Formula & Space group & Case & Method & Remark & Ionisation energy [eV] & measured \\
\hline
(100) Ag2 Ge1 S1 Se2 surface & Cmc2_1 & - & r2SCAN+rVV10 & - & 5.66 & - \\
mercury beryllium telluride (Hg2BeTe3) & Cmc2_1 & (100) face & r²SCAN & - & 5.22 & - \\
(201) N1 O2 Ra1 Ta1 surface & P4/mmm & - & r2SCAN+rVV10 & - & 4.32 & - \\
(011) Cs1 Ge1 S5 Ta1 surface & P-1 & - & r2SCAN+rVV10 & - & 5.54 & - \\
lead bismuth sulfide (Pb5Bi2S8) & P-3m1 & (0001) face & r2SCAN+rVV10 & - & 5.94 & - \\
titanium tantalum nitride (TiTaN3) & P2_1/c & (001) face & r²SCAN & - & 6.11 & - \\
(100) defect chalcopyrite CdAl2Te4 surface & - & - & r²SCAN & - & 5.59 & - \\
(011) F2 Se3 Sn1 Sr2 surface & Pnma & - & r²SCAN & - & 5.29 & - \\
lead yttrium oxide (Pb2Y2O7) & Fd-3m & (110) face & r²SCAN & - & 6.02 & - \\
potassium magnesium oxide (K6MgO4) & P6_3mc & (10-10) face & r²SCAN & - & 1.69 & - \\
Ba3B2N4 & P212121 & (011) surface & r2SCAN+rVV10 & - & 2.84 & - \\
copper titanium telluride (Cu2TiTe3) & C2/m & (20-1) face & r²SCAN & - & 4.86 & - \\
CaSnN2 & Pna21 & (100) surface & r2SCAN+rVV10 & - & 3.90 & - \\
(10-14) Br1 Cl1 K2 surface & R-3m & - & r2SCAN+rVV10 & - & 6.17 & - \\
Ba2Sb2O5 & P21/m & (100) surface & r²SCAN & - & 5.25 & - \\
(100) C2 F4 O4 S1 surface & P2_1/c & - & r2SCAN+rVV10 & - & 8.82 & - \\
cesium ruthenate (Cs2RuO4) & Pnma & (001) face & r²SCAN & - & 3.30 & - \\
anatase (titanium dioxide) & - & (101) face & r²SCAN & - & 7.74 & ionisation energy = 8.07 eV ((101) face, photoelectron spectroscopy) \\
(110) c-boron phosphide surface & - & - & r²SCAN & - & 5.68 & - \\
(010) Ba1 O1 Te1 Zn1 surface & Cmcm & - & r2SCAN+rVV10 & - & 5.35 & - \\
lanthanum mercury antimonide (La2HgSb4) & P-4m2 & (112) face & r2SCAN+rVV10 & - & 4.37 & - \\
(100) Ag2 Se3 Si1 surface & Cmc2_1 & - & r²SCAN & - & 5.67 & - \\
rubidium yttrium fluoride (Rb3YF6) & I4/mmm & (101) face & r²SCAN & - & 6.41 & - \\
zirconium tetrafluoride (ZrF4) & I4/mmm & (213) face & r2SCAN+rVV10 & - & 10.04 & - \\
(10-10) hexagonal antiperovskite Ba3SbN surface & P6_3/mmc & - & r2SCAN+rVV10 & - & 3.26 & - \\
C4P2F12 & P21/c & (011) surface & r2SCAN+rVV10 & - & 7.44 & - \\
potassium barium iodide (K4BaI6) & R-3c & (11-20) face & r2SCAN+rVV10 & - & 5.93 & - \\
wurtzite-derived Mg2SbN3 & Cmc21 & (100) surface & r²SCAN & - & 5.06 & - \\
barium zinc sulfide (BaZnS2) & Pnma & (101) face & r²SCAN & - & 4.69 & - \\
calcium gallate (CaGa2O4) & Pna2_1 & (110) face & r²SCAN & - & 6.09 & - \\
potassium praseodymium oxide (KPrO2) & R-3m & (10-14) face & r²SCAN & 4f levels left out & 3.86 & - \\
(110) Ge1 Pb1 Se2 surface & Pmc2_1 & - & r2SCAN+rVV10 & - & 4.95 & - \\